First-principles data

Crystal & Symmetry & Case & Method & Mean atomic volume [Å^3/atom] & measured \\
\hline
tetragonal TmAu$_2$Ge$_2$ & I4/mmm & - & r2SCAN meta-GGA & 19.4 & - \\
orthorhombic Cs$_2$PdBr$_4$ & Cmce & no spin & r²SCAN+rVV10 & 35.7 & - \\
monoclinic FeNbO$_4$ & P2/c & - & r²SCAN+U & 10.9 & volume 10.82 Å³/atom (diffraction) \\
LuOCl & R-3m & - & rev-vdW-DF2 & 18.4 & - \\
hexagonal MnAgAs & P6$_3$mc & - & r2SCAN meta-GGA & 18.6 & - \\
orthorhombic GaCrSe$_3$ & Fddd & - & DFT (PBE) & 22.2 & GaCrSe3 (Pnma): volume 23.41 Å³/atom (diffraction) \\
tetragonal Na$_2$BaO$_2$ & I$\bar{4}$2d & - & HSE06 hybrid DFT & 18.3 & - \\
monoclinic Ho$_3$Hg & Pm & - & r2SCAN meta-GGA & 27.8 & - \\
Ba4CoFe3O11 & I4mm & - & r2SCAN meta-GGA & 13.2 & - \\
rhombohedral CrMo$_3$F$_{12}$ & R$\bar{3}$ & - & DFT (PBE) & 14.9 & - \\
Ba2ZnS3 & C2/m & - & r2SCAN meta-GGA & 27.6 & Ba2ZnS3 (Pnma): volume 26.74 Å³/atom (diffraction) \\
rhombohedral NaMgAlF$_6$ & R3 & - & r2SCAN meta-GGA & 11.5 & - \\
Ba2ZrTiO6 & Fm-3m & - & r2SCAN meta-GGA & 13.7 & - \\
trigonal Nb$_3$Ru$_3$Sb$_2$As & P3m1 & - & r2SCAN meta-GGA & 18.8 & - \\
trigonal Li$_4$PbSnS$_4$ & P3m1 & - & HSEsol & 19.2 & - \\
RbKSn2I6 & R3 & - & r²SCAN+rVV10 & 44.9 & - \\